Simulation summary

- C₂GeHf₂Sn (P3m1): LAK density of states within about 0.2 eV of the Fermi energy 0.256 states/eV per atom
- cubic niobium carbide: LAK density of states within about 0.2 eV of the Fermi energy 0.358 states/eV per atom, mean Fermi speed 8.379 10⁵ m/s, ħω_p (directional average) 7.611 eV, mean ρ0 × λ over crystal directions 7.237 10⁻¹⁶ Ω m²
- Ge₂Ru₃Si₂Zr (Pm), in the ZrPt₃Si₂Ge₂ lattice: r2SCAN density of states within about 0.2 eV of the Fermi energy 0.543 states/eV per atom
- AgPdSn₈ (C222): revPBE density of states within about 0.2 eV of the Fermi energy 0.462 states/eV per atom
- Cu₂KSe₂ (I4/mmm): PW91 density of states within about 0.2 eV of the Fermi energy 0.512 states/eV per atom
- Co₃PdSi₄ (R3): PBE density of states within about 0.2 eV of the Fermi energy 0.436 states/eV per atom
- Au₂PSbSi (Amm2): PBE density of states within about 0.2 eV of the Fermi energy 0.391 states/eV per atom
- CrO₃Ti (R32), (0001)-plane biaxial strain: +3%: PBE+U (remark: doubtful) density of states within about 0.2 eV of the Fermi energy 0.546 states/eV per atom, spin polarization around the Fermi energy 20.19 %
- AgCu2Sn (F-43m): r2SCAN density of states within about 0.2 eV of the Fermi energy 0.213 states/eV per atom, mean Fermi speed 12.72 10⁵ m/s
- Ba2MnMoO6 (Fm-3m), at 4.5 GPa: LAK density of states within about 0.2 eV of the Fermi energy 0.264 states/eV per atom, spin polarization around the Fermi energy 6.44 %, max. atomic spin moment ms 4.272 μB; vs experiment: Ba2MnMoO6 (Fm-3m): ordered moment = 3.87 μB (for Mn, in a non-collinear model, at 1.5 K, by neutron diffraction, on a powder)
- SiGe (P63/mmc): LDA density of states within about 0.2 eV of the Fermi energy 0.348 states/eV per atom, mean Fermi speed 11.69 10⁵ m/s
- GaIn (Aem2): PBE density of states within about 0.2 eV of the Fermi energy 0.251 states/eV per atom